DFT results

Task: estimate the revPBE result for NbMoN2 (Cm) ((001) biaxial strain, ε = -2%).
Answer: density of electronic states g(E) within roughly 0.4 eV on either side of the Fermi level 0.372 states/eV per atom

Task: estimate the PBEsol result for Ni2CuAg (Amm2) (remark: doubtful).
Answer: density of electronic states g(E) within roughly 0.2 eV on either side of the Fermi level 1.056 states/eV per atom and spin polarization near the Fermi level -23.99 %

Task: estimate the r2SCAN result for AgAlO2 (R-3m).
Answer: calculated minimum direct band gap 2.537 eV

Task: estimate the PBE result for cubic GaAs ((110) biaxial strain, ε = +1.2%).
Answer: mean atomic volume 24.2 Å³/atom
As measured, unstrained GaAs (F-43m) has a volume of 22.59 Å³/atom (diffraction).